Compound & Space group & Theory & Volume [Å³ per atom] & lab value \\
\hline
MgTi4N5 & C2/m, #12 & r2SCAN & 9.5 & - \\
Hf4C3O & R-3m, #166 & r2SCAN & 12.4 & - \\
GdS2 & P2_1/c, #14 & r2SCAN & 20.7 & - \\
BiInO2 & P6_3/mmc, #194 & r²SCAN+rVV10 & 16.6 & - \\
calcite-type ScBO3 & R-3c, #167 & r2SCAN & 10.0 & volume 9.93 Å³/atom (diffraction) \\
Ca3In2O6 & Pmc2_1, #26 & r²SCAN+U & 13.3 & - \\
BaCuScTe3 & Cmcm, #63 & r2SCAN & 29.6 & - \\
YHfSn & P4/nmm, #129 & r2SCAN & 25.8 & - \\